DFT results

Within r²SCAN, LuBi2AuO4 (P4/mmm, No. 123) is found to have a net moment of 0.00 μB/atom.
Within HSE06, 2H-WSeS (P63mc, No. 186) is found to have a calculated band gap of 1.49 eV. In experiments on WSeS (P3m1), the optical gap is 1.9 eV (film, 1 layer, 0 K, photoluminescence).
Within r²SCAN, SnO (P21/c) is found to have a mean electron mass of 0.61 m_e.
Within r²SCAN, Cu2ZnZrTe4 (P-42m, No. 111) is found to have an energy of formation of -0.55 eV/atom.
USb2O6 (P-3m1, No. 164) was studied in r2SCAN+rVV10, where its volume equals 13.1 Å³/atom. Measurements on USb2O6 (C2/m) find a volume of 14.96 Å³/atom (diffraction).
Within HSE06, CdHTeF (P63, No. 173) is found to have a calculated band gap of 2.12 eV.
AgHg3SbO6 (R-3c) was studied in r²SCAN, where its density equals 9.07 g/cm³, its energy above competing phases equals 16 meV/atom and its cohesive energy equals 2.91 eV/atom.
MgCo4Ge6 (I-42m) was studied in r²SCAN, where its energy of formation equals -0.12 eV/atom.
LiRuGa2 (Fm-3m, No. 225) (element: Ru) was studied in PBEsol, harmonic, where its root-mean-square displacement of Ru along one axis at 298 K by PBEsol equals 0.100 Å.
ZnCl2 (Pna21) was studied in rev-vdW-DF2, where its net moment equals 0.00 μB/atom.
Tl2PbW2O8 (R-3m, No. 166) was studied in HSE06, where its calculated band gap equals 4.48 eV.
Within r2SCAN+rVV10, Ba3SbF4 (P4/mmm, No. 123) is found to have a least plasma energy over polarisations of 0.03 eV, a share of sunlight that a flat surface absorbs of 61 %, a plasmonic quality −ε1/ε2 at 1550 nm of 5.81, a reflectance at 1550 nm of 66 %, a transmittance of daylight through a film 10 nm thick of 98 % and a contrast of the reflectance between polarisations at 1550 nm of 81 points.
SrLuRuH5 (Imm2, No. 44) was studied in r²SCAN, where its net moment equals 0.00 μB/atom.
Within r²SCAN, ordered Mg0.5Zn0.5O (R-3m, No. 166) is found to have a density of 5.31 g/cm³, an energy above competing phases of 50 meV/atom and a cohesive energy of 4.47 eV/atom.
RbAuP (C2/m, No. 12) was studied in r2SCAN+rVV10, where its static permittivity equals 10.9.
BaAlGe (P-6m2, No. 187) was studied in r²SCAN, where its width of the hyperbolic range of photon energy equals 0.15 eV, its chroma C* equals 9, its lightness L* equals 70, its redness a* equals -2, its yellowness b* equals 8 and its least plasma energy over polarisations equals 2.44 eV.
Y3Mg3RuCl (P4/nmm, No. 129) was studied in r2SCAN+rVV10, where its density equals 4.13 g/cm³, its energy above competing phases equals 67 meV/atom, its cohesive energy equals 3.88 eV/atom and its states at Fermi level equals 0.42 per eV per atom.
Within r2SCAN+D4 with independent particles and r2SCAN+D4's gap, LiLuC (Pnma, No. 62) is found to have an electronic permittivity by independent particles of 10.59 and a spread of the onset of absorption between polarisations of 0.13 eV.
La4O5F2 (R-3m) was studied in r²SCAN, where its highest vibration at Γ, without the longitudinal shift equals 521 cm⁻¹, its strongest Raman line between 120 and 400 cm⁻¹ equals 381 cm⁻¹, its scattering efficiency of the strongest Raman line between 120 and 400 cm⁻¹ equals 235.2 10⁻⁹ per cm and steradian, its scattering efficiency of all the Raman lines between 120 and 400 cm⁻¹, longitudinal ones aside equals 377.6 10⁻⁹ per cm and steradian and its share of the strongest Raman line between 120 and 400 cm⁻¹ in the spectrum's area equals 51 %.
Within r²SCAN, YPd3H (Pm-3m) is found to have a net moment of 0.00 μB/atom.
FeSbSe (P21/c) was studied in HSE06, where its calculated least direct gap equals 1.43 eV.
Rb2KMoO3F3 (R3, No. 146) was studied in r²SCAN, where its volume equals 17.8 Å³/atom.
AlVO4 (I-4, No. 82) was studied in HSE06, where its calculated band gap equals 5.02 eV.
Within r2SCAN+rVV10, Tl2PbSe2 (R-3m, No. 166) is found to have a volume of 30.5 Å³/atom.
GaSi6SCl (P3m1, No. 156) was studied in vdW-DF-cx, where its density equals 2.57 g/cm³.
Within r2SCAN+rVV10, Rb2SnO3 (Cmcm) is found to have an energy of formation of -1.82 eV/atom.
Within HSE06, LiIO2F2 (Cmcm, No. 63) is found to have a calculated band gap of 5.65 eV.
Within r²SCAN, PrAgSn (P63mc, No. 186) is found to have a density of 7.87 g/cm³, an energy above competing phases of -60 meV/atom and a states at Fermi level of 0.13 per eV per atom.
Within phonons alone in PBEsol, at 300 K, LaRhSiH (P4/nmm, No. 129) is found to have a mean free path of electrons at 300 K of 5.5 nm.
NaBCl4 (I41/a, No. 88) was studied in r2SCAN+rVV10, where its volume equals 22.4 Å³/atom.
Within a calculation of effective masses (r2SCAN on HSE06's structure, without spin-orbit coupling), Cs2Al2As2O7 (P-3m1, No. 164) (remark: or more) is found to have a hole mass in the heaviest direction of 50 mₑ.
CuAl4As3Se2 (I-4m2, No. 119) (temperature: 300) was studied in Boltzmann equation in PET-MAD (on a structure that the potential relaxed and DFT didn't), where its mean lattice thermal conductivity at 300 K by the Boltzmann equation in a learned potential equals 11.50 W/(m K), its lattice thermal conductivity in its best direction at 300 K by the Boltzmann equation in a learned potential equals 13.70 W/(m K), its lattice thermal conductivity in its worst direction at 300 K by the Boltzmann equation in a learned potential equals 7.10 W/(m K), its ratio of the best direction's lattice thermal conductivity to the worst's at 300 K by the Boltzmann equation in a learned potential equals 1.94, its mean lattice thermal conductivity with one isotope of each element at 300 K by the Boltzmann equation in a learned potential equals 11.60 W/(m K) and its mean width of the phonons, as a share of their frequency, at 300 K by the Boltzmann equation in a learned potential equals 0.9 %.